Task: estimate the DFT (r2SCAN) result for RbSnInCl₆(112̄0) in P312, #149 (film thickness 14.1 Å).
Answer: VBM depth below vacuum 7.0 eV

Task: estimate the DFT (r2SCAN) result for Pt₅Cu(010) in Cmmm, #65 (film thickness 11.6 Å).
Answer: density of states N(E) averaged over approximately EF ± 0.2 eV 1.030 states/eV per atom

Task: estimate the hybrid DFT (HSE06) result for NiZrGeAs(100) in P4/nmm, #129 (film thickness 5.6 Å).
Answer: density of states N(E) averaged over approximately EF ± 0.2 eV 0.659 states/eV per atom

Q: What does mTASK give for a 2D sheet of In₂Ga₄Te₅Se in Cm, #8 (2-layer-thick film) (remark: doubtful)?
A: The electron affinity χ is 2.9 eV.

Task: estimate the TPSS result for NbSe4 in C2/c.
Answer: density of states N(E) averaged over approximately EF ± 0.4 eV 0.265 states/eV per atom

Q: What does HISS give for LaSbO₄(001) in C2/c, #15 (film thickness 10.2 Å)?
A: The electron affinity χ is 2.7 eV.

Q: What does DFT (PBEsol) give for LiCuAg₂ZrSe₄ in P4̄2m, #111 (remark: doubtful: the cell and its end members may not have kept one structure)?
A: The energy of mixing ΔE_mix (reference states: LiAg₃ZrSe₄ and LiCu₃ZrSe₄, both in space group P4̄3m) is -12.71 meV per atom.

Task: estimate the optPBE-vdW result for Zr₂NiP₂ in P6₃/mmc, #194.
Answer: density of states N(E) averaged over approximately EF ± 0.2 eV 0.193 states/eV per atom

Q: What does mBEEF give for the (111) surface of Co3Ni in Pm-3m (8.0 Å film) (remark: doubtful)?
A: The spin polarization near the Fermi level is -72.58 %.

Task: estimate the r²SCAN+rVV10 result for CdI2-type HfS₂.
Answer: lattice parameter a 3.630 angstrom and c lattice constant 5.880 angstrom
As measured, it has a = 3.635 Å (CdI2 type).

Task: estimate the DFT (r2SCAN) result for a neutral Ti vacancy in Ti₃Zn₂N in P4₁32, #213 (24-atom supercell, referenced to the pure elements).
Answer: formation enthalpy 2.6 eV

Q: What does r²SCAN+D3(BJ) give for β-V₂O₅?
A: The lattice parameter a is 6.268 angstrom, the unit-cell parameter b is 3.535 angstrom and the c lattice constant is 7.088 angstrom.
In experiments on it, a = 7.114 Å (beta, monoclinic high-pressure polymorph, powder, crystal structure data from earlier work, on the paper's own axes).

Q: What does HISS give for BaAgSi(112̄0) in P6₃/mmc, #194 (film thickness 8.7 Å)?
A: The density of states N(E) averaged over approximately EF ± 0.2 eV is 0.657 states/eV per atom.

Task: estimate the mTASK result for ordered CdSi₀.₅Ge₀.₅O₃ in R3, #146 (remark: doubtful).
Answer: direction-averaged hole mass mh (harmonic mean) 2.162 mₑ

Q: What does hybrid DFT (HSE06) give for YS₂(010) in C2/m, #12 (film thickness 4.3 Å)?
A: The surface energy per unit area is 0.6 J/m^2.

Q: What does r²SCAN-L give for a Cd dopant on a Bi site in Zr₆BiSb in Pm3̄, #200 (1 in every 4 substituted) (remark: doubtful: it includes the strain energy of another functional's geometry)?
A: The ΔE_sub is 0.6 eV.

Task: estimate the hybrid DFT (HSE06) result for a Zr dopant on a Ca site in fluorite CaF₂ (1 in every 8 substituted) (remark: doubtful: it includes the strain energy of another functional's geometry).
Answer: ΔE_sub 4.0 eV

Q: What does hybrid DFT (HSE06) give for a neutral Zn vacancy in Ti₂RuZn in P4/mmm, #123 (32-atom supercell, referenced to the pure elements) (remark: doubtful: it includes the strain energy of another functional's geometry)?
A: The formation enthalpy is 2.1 eV.

Task: estimate the TM result for CoRuNiGa₃ in I4/mmm, #139 (remark: doubtful: it includes the strain energy of another functional's geometry).
Answer: energy of mixing ΔE_mix (reference states: Co₂NiGa₃ and Ru₂NiGa₃, both in space group P4/mmm) -4.003 meV per atom

Task: estimate the HSE12s result for Ta₈Sn in I4/mmm, #139.
Answer: theoretical energy gap 0.0 eV

Q: What does hybrid DFT (HSE06) give for ordered Ga₁.₅Al₀.₅NP in P1, #1?
A: The theoretical largest energy gap near the Fermi level is 0.205 eV and the theoretical occupied-unoccupied gap is 0.205 eV.

Task: estimate the EAM (force field) result for the (11-20) surface of Co2AgCu in R3m (5.2 Å film).
Answer: surface energy per unit area 1.6 J/m^2

Task: estimate the DFT (r2SCAN) result for a Tl dopant on an In site (next to 8 In, 2 La and 2 Y) in LaYIn₆ in P4/mmm, #123 (1 in every 24 substituted).
Answer: lattice parameter a 4.699 angstrom, c lattice constant 9.393 angstrom, mean distance between the dopant and its 12 nearest neighbours 3.340 angstrom and volume change per atom 0.282 %

Task: estimate the MS1 result for a neutral P interstitial in In8PAs3Sb4 in R3m (48-atom cell).
Answer: theoretical occupied-unoccupied gap 0.000 eV

Task: estimate the DD-r²SCANH result for a neutral As vacancy in Ca2AsH in Cmcm (32-atom cell).
Answer: theoretical occupied-unoccupied gap 0.735 eV, total spin moment ms of the cell 1 Bohr magnetons and maximum local spin moment 0.051 Bohr magnetons

Task: estimate the DFT (LDA) result for a Mn dopant on a Mg site (site 1 of 3) in Ca₆Mg₅Al in C2/m, #12 (1 in every 10 substituted) (remark: doubtful: it includes the strain energy of another functional's geometry).
Answer: ΔE_sub 2.2 eV

Q: What does DFT (r2SCAN) give for NbRh₈(100) in I4/mmm, #139 (film thickness 8.1 Å)?
A: The work function φ is 4.4 eV.

Task: estimate the DFT (LDA) result for RbKSe₅(010) in Cm, #8 (film thickness 16.8 Å) (remark: doubtful: it includes the strain energy of another functional's geometry).
Answer: surface energy per unit area 0.4 J/m^2

Task: estimate the r²SCAN+rVV10 result for IrNiSn₄(101) in P4/mmm, #123 (film thickness 7.2 Å).
Answer: work function φ 4.4 eV

Task: estimate the hybrid DFT (HSE06) result for Mg₂AgGaSeS₃ in Cm, #8.
Answer: cell volume per atom 23 Å³ per atom

Task: estimate the PBEsol+DMFT result for MnCo₂Ga₄ in P4/mmm, #123.
Answer: maximum dynamically screened moment of a d shell in the paramagnetic state 2.281 Bohr magnetons and largest instantaneous d-electron local moment 2.796 Bohr magnetons

Q: What does TM give for ordered Mg₀.₇₅Cd₀.₂₅Te in Pm3̄m, #221?
A: The density of states N(E) averaged over approximately EF ± 0.4 eV is 0.198 states/eV per atom and the energy of mixing ΔE_mix (reference states: CdTe and MgTe, both in space group Fm3̄m) is 6.667 meV per atom.